Computed values

According to DFT-LDA, Au4NCl (space group I-4m2, no. 119) (external pressure of 4 GPa) has a volume of 17 Å³ per atom.

Experimentally, SiC (R3m) at ambient pressure has a volume of 10.35 Å³/atom (diffraction). At the CHGNet 0.3.0 (machine-learned potential) level, 4H-SiC (space group P63mc) (at 10 GPa) shows a volume of 10 Å³ per atom.

At the DFT-LDA level, BaCo2PAs (space group I4mm, no. 107) shows a volume of 17 Å³ per atom.

When Co (Fm-3m) is measured, the volume is 11.17 Å³/atom (diffraction). According to revTPSS, cobalt metal (Co) (space group Fm-3m, no. 225) has a volume of 11 Å³ per atom.

At the DFT (PBEsol) level, Ba2ZrTiO6 (space group Fm-3m) (-0.5% uniaxial strain along [001]) shows a volume of 14 Å³ per atom.

At the rigid-ion Morse (force field) level, ordered Mg0.5Zn0.5O (space group Fmm2, no. 42) shows a volume of 12 Å³ per atom.

At the vdW-DF-cx level, AuCuSn8 (space group C222, no. 21) (uniaxially strained by +1.6% along [010]) shows a volume of 25 Å³ per atom.

At the DFT (PBE) level, TaNiSi2 (space group Pmn2_1, no. 31) shows a volume of 13 Å³ per atom.

At the DFT (PBEsol) level, sodium lanthanum titanate (NaLaTi2O6) (space group P4/mmm, no. 123) shows a volume of 12 Å³ per atom.

According to PET-MAD-S 1.6 (machine-learned potential), ordered Si0.5Sn0.5 (space group P3m1, no. 156) (external pressure of 4 GPa) has a volume of 26 Å³ per atom.

At the PET-OMat-S (machine-learned potential) level, Ni2SeO (space group P4/mmm, no. 123) (external pressure of 5 GPa) shows a volume of 13 Å³ per atom.

At the DFT (PBEsol) level, Hf2ZrTiSi4 (space group Pm) (+4.5% biaxial strain in the (001) plane) shows a volume of 17 Å³ per atom.

At the PET-MAD-S 1.6 (machine-learned potential) level, K6ZnTe4 (space group P6_3mc, no. 186) shows a volume of 39 Å³ per atom.

At the DFT (PBEsol) level, CuScOS (space group R3m, no. 160) shows a volume of 14 Å³ per atom.

At the Tersoff (force field) level, Ge15Si (space group Pm) (-3% uniaxial strain along [010]) shows a volume of 22 Å³ per atom.

According to PET-OMAD-S (machine-learned potential), ordered GeTe0.25Se0.75 (space group R3m, no. 160) (external pressure of 4 GPa) has a volume of 22 Å³ per atom.

At the DFT (PBEsol) level, Ce2ZrSe6 (space group P-3m1, no. 164) shows a volume of 25 Å³ per atom.

According to DFT (PBE), WGe2O6 (space group C222) has a volume of 21 Å³ per atom.

When LiBr (Fm-3m) is measured, the volume is 20.81 Å³/atom (diffraction). At the r2SCAN meta-GGA level, rock-salt LiBr (space group Fm-3m) shows a volume of 20 Å³ per atom.

At the DFT (PBEsol) level, HfZrTi2O8 (space group Pm, no. 6) (uniaxially strained by +2% along [001]) shows a volume of 19 Å³ per atom.

In the lab, ScF3 (Pm-3m) shows a volume of 16.15 Å³/atom (300 K, diffraction). According to SCAN, ScF3 (space group Pm-3m) has a volume of 16 Å³ per atom.

According to DFT (PBE), MoWO5 (space group I4mm, no. 107) has a volume of 18 Å³ per atom.

According to PBE+D3(BJ), InSbSe3 (space group R3m) has a volume of 26 Å³ per atom.

At the DFT (PBEsol) level, Nb2VRe (space group P2/m, no. 10) shows a volume of 16 Å³ per atom.

Experimentally, unstrained SrTiO3 (Pm-3m) has a volume of 11.91 Å³/atom (diffraction). At the LAK level, cubic strontium titanium trioxide (space group Pm-3m, no. 221) (biaxial ε∥ = -4.5%, (001) plane) shows a volume of 12 Å³ per atom.

At the DFT (PBEsol) level, TiNbCu3 (space group I4mm, no. 107) (biaxial ε∥ = +1%, (001) plane) shows a volume of 14 Å³ per atom.

As measured, unstrained FeSn2 (I4/mcm) has a volume of 18.97 Å³/atom (diffraction). At the DFT (PBEsol) level, iron distannide (FeSn2) (space group Fmmm, no. 69) (uniaxially strained by +1% along [001]) shows a volume of 18 Å³ per atom.

According to DFT (PBEsol), LaYAl2O6 (space group R32, no. 155) (biaxial ε∥ = +2.4%, (0001) plane) has a volume of 11 Å³ per atom.

Measurements on unstrained Hg6Si2O7 (C2/m) find a volume of 16.74 Å³/atom (diffraction). According to DFT (PBEsol), Hg6Si2O7 (space group C2/m, no. 12) (biaxial ε∥ = +2%, (010) plane) has a volume of 17 Å³ per atom.

According to r2SCAN meta-GGA, Sn2C3Si3 (space group P3m1, no. 156) has a volume of 17 Å³ per atom.

According to DFT (PBE), VMoSe5 (space group I4mm, no. 107) has a volume of 37 Å³ per atom.

Experimentally, ZnAl2O4 (Fd-3m) has a volume of 9.44 Å³/atom (diffraction). According to DFT (PBEsol), zinc aluminate (ZnAl2O4) (space group I4/mmm, no. 139) has a volume of 10 Å³ per atom.